Computed values

* monoclinic I₂OTa (C2/m), nanosheet, layer count 2: HISS mean electron effective mass 0.58 m_e
* cubic In₂Pt (Fm3̄m), Ta dopant on an In site (TaIn), 3.12% Ta-doped: r²SCAN (remark: doubtful: the k-mesh, or the interpolation on it, may be too coarse) density of states within about 0.4 eV of the Fermi level 0.357 states/eV per atom
* AgBiW2O8 (I-4), neutral Li interstitial, 24-atom cell, from the pure elements: HSE06 (remark: doubtful: it includes the strain energy of another functional's geometry) formation energy -0.30 eV
* Cd₂Sm, (101̄0)-cut slab, approximately 9 Å thick, with In on the outermost Cd sites: PBEsol net magnetic moment 2.02 μB/atom
* rhombohedral Ga₄NP₃ (R3m), Se dopant on a P site (SeP) (site 2 of 3), substituted fraction x = 1/12: SevenNet-l3i5+D3(BJ) (machine-learned potential) substitution energy -0.18 eV
* cubic Fe₃Ge (Pm3̄m): PBEsol density of states within about 0.4 eV of the Fermi level 0.932 states/eV per atom, spin polarisation near the Fermi level -52.18 %, largest spin moment on one atom 2.140 μB; vs experiment: ordered moment = 2.2 μB (for Fe, magnetization and Mossbauer spectroscopy)
* tetragonal GaSc₃Zn₂ (P4/mmm), neutral Sc vacancy (VSc) (next to 4 Ga and 4 Zn), 24-atom host supercell: r²SCAN mean outward shift of the defect site's first shell of neighbours -0.227 Å, largest shift of a host atom 0.242 Å
* tetragonal Ge₂Mo₅Ti (P4̄m2), neutral Mo vacancy (VMo) (next to 4 Ge, 8 Mo and 2 Ti), 32-atom host supercell: HSE06 density of states within about 0.4 eV of the Fermi level 0.431 states/eV per atom
* Pt₃S₄Se₄V, nanosheet: BLYP largest spin moment on one atom 1.135 μB
* orthorhombic Se₃TaTl (Pnma), (001) face, d_slab = 14.7 Å: HISS ionization energy 5.78 eV
* Sc6Sn2O (P-3m1), (0001) surface, 10.2 Å film: PBEsol calculated band gap 0.00 eV
* trigonal ordered Ga₀.₂₅Al₀.₇₅As (P3m1), neutral antisite Ga on the As sublattice (GaAs) (site 4 of 4), 32-atom host supercell: HSE06 calculated gap between filled and empty levels 0.000 eV
* rhombohedral In₂S₅Zn₂ (R3m), Se dopant on a S site (SeS) (next to 1 Zn), substituted fraction x = 1/20: r2SCAN+D4 substitution energy 0.42 eV
* tetragonal Ba₂Bi₂SSr₂ (I4/mmm): AM05 (remark: doubtful: the cell and its end members may not have kept one structure) energy of mixing from Sr4Bi2S and Ba4Bi2S in the I4/mmm structure -81.54 meV/atom
* cubic Ba₂MgMoO₆ (Fm3̄m), Sb dopant on a Mg site (SbMg), substituted fraction x = 1/4: HSE06 calculated widest gap near the Fermi level 1.955 eV, calculated gap between filled and empty levels 1.292 eV, net spin moment of the cell 3 μB, largest spin moment on one atom 0.809 μB; vs experiment: undoped Ba2MgMoO6 (Fm-3m): band gap = 2.7 eV (powder, diffuse reflectance)
* monoclinic gold (C2/m): LDA density of states within about 0.4 eV of the Fermi level 0.277 states/eV per atom
* tetragonal O₂Sb₃Sr₆ (I4/mmm), (101) face, d_slab = 14.6 Å: AM05 (remark: doubtful: it includes the strain energy of another functional's geometry) surface energy 0.56 J/m2
* scheelite-type ScVO4 (I41/a), (001) surface, 7.9 Å film: r²SCAN surface energy 0.70 J/m2
* orthorhombic Al₂BaMg₅ (Immm), Si dopant on an Al site (SiAl), substituted fraction x = 1/16: r²SCAN density of states within about 0.4 eV of the Fermi level 0.385 states/eV per atom
* orthorhombic BiCaRh (Pnma), (100) face, d_slab = 10.9 Å: HSEsol (remark: doubtful: this k-mesh is coarse for a metal) work function 4.06 eV
* trigonal Cu₂Se₂Sr (P3̄m1): WC calculated smallest direct gap 0.308 eV
* orthorhombic CuLa₂Sn₆ (Amm2), (010) face, d_slab = 8.9 Å: PBEsol surface energy 0.86 J/m2
* Mg2ZnO3 (Ama2), (010) surface, 4.0 Å film: MS1 electron affinity 3.09 eV
* HfNbN2 (P-6m2), B substituting for N (next to 3 Hf and 3 Nb), 1 in 24: r2SCAN+SOC density of states within about 0.4 eV of the Fermi level 0.271 states/eV per atom